Simulation summary

ZnLaPt2Al2 [P-3m1] | SevenNet-l3i5 (machine-learned potential) | single-crystal elastic constant C44 10.84 GPa | Poisson's ratio (Voigt–Reuss–Hill average) 0.422 | polycrystalline longitudinal sound velocity 3.705 km s⁻¹ | vt (polycrystal) 1.359 km s⁻¹ | Debye characteristic temperature from elastic data 172.0 K
BeMg3Te3S [Cm] | GGA-PBEsol | polycrystalline longitudinal sound velocity 4.248 km s⁻¹ | vt (polycrystal) 2.109 km s⁻¹ | Debye characteristic temperature from elastic data 233.6 K
Ba2LaNbO6 [C2/m], uniaxial [100] strain of +2% | LC-ωPBE | calculated band gap 10.1 eV
ZrMoC2 [R3m] | GGA-PBEsol | softest optical mode frequency at q = 0 (negative if unstable) 59.31 cm^-1
CrB-type YSi [Cmcm] | MACE-MPA-0 (machine-learned potential) | softest optical mode frequency at q = 0 (negative if unstable) 133.5 cm^-1
In3Te4 [R-3m], uniaxial [1-100] strain of -0.75% | r2SCAN+D3(BJ)-ATM+SOC | density of states within about 0.2 eV of the Fermi energy 0.201 states/eV per atom
CaTaIr [P4/nmm] | SOGGA11 | density of states within about 0.2 eV of the Fermi energy 0.661 states/eV per atom
TiVMoTe6 [Cm] | MACE-MPA-0 (machine-learned potential) (remark: doubtful: it includes the strain energy of another functional's geometry) | formation energy from the elements -0.4 eV atom⁻¹
ScZrZn [P4/nmm] | GGA-PBEsol | softest optical mode frequency at q = 0 (negative if unstable) 95.43 cm^-1 | phonon-limited basal-plane resistivity at 300 K 43.43 micro-ohm cm | ρc (phonon-limited, 300 K) 99.32 micro-ohm cm | electron-phonon mass enhancement parameter λ 0.453 | electronic mean free path at T = 300 K 3.459 nm
Ti4N3 [Cmmm] | r2SCAN+D3(BJ) | formation energy from the elements -1.8 eV atom⁻¹
YLu3Zr2P6 [Amm2], biaxially strained by +0.75% in the (010) plane | SOGGA | density of states within about 0.4 eV of the Fermi energy 0.273 states/eV per atom
Sc2O2S [P-3m1] | TM | cell volume per atom 14 Å3/atom; vs experimental value: Sc2O2S (P63/mmc): volume = 13.43 Å³/atom (diffraction)
TlCdRhCl6 [P312], +1% biaxial (10-10) strain at constant perpendicular cell length | HSE | softest optical mode frequency at q = 0 (negative if unstable) 27.35 cm^-1
In2Ga2AlAs5 [I-4m2], on the lattice of In2Ga2AlSb5 | PET-OMAD-S (machine-learned potential) (remark: without LO-TO splitting) | ω_max(Γ) 288 cm^-1
Ti3Ga [Pm-3m] | revTPSS | density of states within about 0.2 eV of the Fermi energy 0.925 states/eV per atom
Ti4SiCN2 [Pmm2] | GGA-PBEsol (remark: doubtful: the average over energy may be far from the value at the Fermi level itself, and can even change the other way) | density of states within about 0.2 eV of the Fermi energy 0.466 states/eV per atom
FeGaGe [F-43m] | SevenNet-l3i5 (machine-learned potential) | softest optical mode frequency at q = 0 (negative if unstable) 151.4 cm^-1
Zr2WMo3N6 [P312] | LDA | density of states within about 0.4 eV of the Fermi energy 0.338 states/eV per atom
AuNiO2 [R-3m] | HSE | density of states within about 0.2 eV of the Fermi energy 0.308 states/eV per atom | spin polarisation near the Fermi level 78.93 % | largest on-site spin moment 1.435 μB
wurtzite ZnSe [P63mc], uniaxial [1-100] strain of +3% | r²SCAN | a-axis length 4.078 Å | c 6.534 Å | density 5.202 g/cm^3 | mean distance to the closest neighbouring atom 2.460 Å | shortest Se–neighbor distance in the first coordination shell 2.460 Å | first-shell Se bond distance (max.) 2.482 Å; vs experimental value: unstrained ZnSe (P63mc): a = 4.003, c = 6.54 Å (single crystal); unstrained ZnSe (wurtzite, P63mc): density = 5.266 g/cm³
SiSSe [Cc] | HSE | cell volume per atom 25 Å3/atom
Na3N [Pm-3m] | LDA | cell volume per atom 25 Å3/atom; vs experimental value: volume = 26.37 Å³/atom (293 K, diffraction)
YAgCu [I4mm] | r²SCAN | cell volume per atom 19 Å3/atom
La2TeSeCl2 [Pmm2] | B3PW91 (remark: doubtful: it includes the strain energy of another functional's geometry) | mixing enthalpy with respect to Pmmn LaSeCl and Pmmn LaTeCl 17.44 meV atom⁻¹
Al5NAs4 [Imm2] | AM05 | density of states within about 0.4 eV of the Fermi energy 0.031 states/eV per atom
Hf3Pt2SSe9 [P3m1] | rVV10 | softest optical mode frequency at q = 0 (negative if unstable) 12.89 cm^-1
BaPb2SnTe4 [P4/mmm] | optB88-vdW | formation energy from the elements -0.7 eV atom⁻¹
AlB2 [P6/mmm], uniaxial [0001] strain of -1% | HISS | calculated band gap 0.0 eV
LiZrBi [P4/nmm] | HSE | single-crystal elastic constant C33 71.63 GPa | single-crystal elastic constant C44 5.61 GPa | Poisson's ratio (Voigt–Reuss–Hill average) 0.349 | polycrystalline longitudinal sound velocity 2.819 km s⁻¹ | vt (polycrystal) 1.357 km s⁻¹ | Debye characteristic temperature from elastic data 155.9 K
La6MnZnN2 [I4/mmm] | MACE-MPA-0 (machine-learned potential) | cell volume per atom 25 Å3/atom
Zr3Ti3MnCo2Pd3 [Cmm2] | r²SCAN | cell volume per atom 16 Å3/atom
AlB2-type HfB2, uniaxial [11-20] strain of +3% | r²SCAN | average lateral strain -0.436 %